Q: What does vdW-DF-cx give for orthorhombic CdHg₃Rh₂ (Cmmm, orthorhombic) ([010] axis strained uniaxially by +1.5%)?
A: The average DOS within approximately ±0.2 eV of the Fermi level is 0.390 states/eV per atom.

Task: estimate the PBEsol+SOC result for orthorhombic Mn₂OsSi (Pmmm, orthorhombic) (biaxially strained by +2.4% in the (100) plane, cell otherwise fixed) (remark: doubtful).
Answer: average DOS within approximately ±0.2 eV of the Fermi level 0.526 states/eV per atom, largest local spin magnetic moment μ_spin 2.810 Bohr magnetons and largest absolute orbital contribution to an atom's magnetic moment 0.046 Bohr magnetons

Q: What does HSE06 hybrid DFT give for tetragonal Al₆NbTa (P4/mmm, tetragonal) (same cell size and shape as TaNbW₆)?
A: The average DOS within approximately ±0.2 eV of the Fermi level is 0.848 states/eV per atom.

Task: estimate the HSE06 hybrid DFT result for tetragonal AgCaMgSi₂ (I4̄m2, tetragonal).
Answer: average DOS within approximately ±0.2 eV of the Fermi level 0.160 states/eV per atom, shear modulus (VRH average) 46.55 GPa, polycrystalline Young's modulus (Hill) 113.3 GPa, elastic constant C11 120.3 GPa, elastic constant C12 33.86 GPa and elastic constant C13 36.99 GPa

Task: estimate the r2SCAN meta-GGA result for trigonal AsGa₂N (P3m1, trigonal) ((0001)-plane biaxial strain: -0.5%).
Answer: average DOS within approximately ±0.2 eV of the Fermi level 0.112 states/eV per atom, isotropically averaged Drude plasma energy 2.426 eV, unscreened plasma energy in the basal plane 2.668 eV, intraband plasma frequency ωp (E ∥ c) 1.851 eV, ρ × λ (directional average) 49.83 10⁻¹⁶ Ω m² and ab-plane ρ × λ 39.92 10⁻¹⁶ Ω m²

Q: What does r2SCAN meta-GGA give for CaPdBi (F-43m)?
A: The average DOS within approximately ±0.2 eV of the Fermi level is 0.686 states/eV per atom, the avg. Fermi velocity vF is 4.951 10⁵ m/s, the shear modulus (VRH average) is 24.36 GPa, the polycrystalline Young's modulus (Hill) is 64.75 GPa, the elastic constant C11 is 107.6 GPa and the elastic constant C12 is 40.90 GPa.

Q: What does HSE06 hybrid DFT give for tetragonal Co₂CuW (I4/mmm, tetragonal) (same cell size and shape as WRh₂Cu)?
A: The average DOS within approximately ±0.2 eV of the Fermi level is 0.513 states/eV per atom, the spin polarization P close to the Fermi level is -43.80 % and the largest local spin magnetic moment μ_spin is 1.948 Bohr magnetons.

Task: estimate the DFT (PBEsol) result for hexagonal magnesium diboride.
Answer: average DOS within approximately ±0.2 eV of the Fermi level 0.232 states/eV per atom, avg. Fermi velocity vF 8.521 10⁵ m/s, shear modulus (VRH average) 123.6 GPa, polycrystalline Young's modulus (Hill) 291.9 GPa, elastic constant C11 431.5 GPa and elastic constant C12 70.08 GPa
Experimentally, it has a shear modulus of 115.3 GPa (ceramic, resonant ultrasound spectroscopy) and a Young's modulus of 273.5 GPa (ceramic, resonant ultrasound spectroscopy).

Task: estimate the BLYP result for tetragonal LaRhSi (P4/nmm, tetragonal).
Answer: average DOS within approximately ±0.2 eV of the Fermi level 0.986 states/eV per atom

Task: estimate the DFT (PBEsol) result for HfPt2Ga (P63/mmc) (+1.5% biaxial strain in the (11-20) plane).
Answer: average DOS within approximately ±0.2 eV of the Fermi level 0.425 states/eV per atom, elastic strain energy 6.720 meV per atom and mean in-plane normal stress in the tension-positive convention 4.184 GPa

Q: What does HSE06 hybrid DFT give for orthorhombic CGe₃Si (Imm2, orthorhombic)?
A: The average DOS within approximately ±0.2 eV of the Fermi level is 0.018 states/eV per atom.

Task: estimate the DFT (PBEsol) result for MgLaPd2 (P4/mmm) (remark: doubtful).
Answer: average DOS within approximately ±0.2 eV of the Fermi level 0.441 states/eV per atom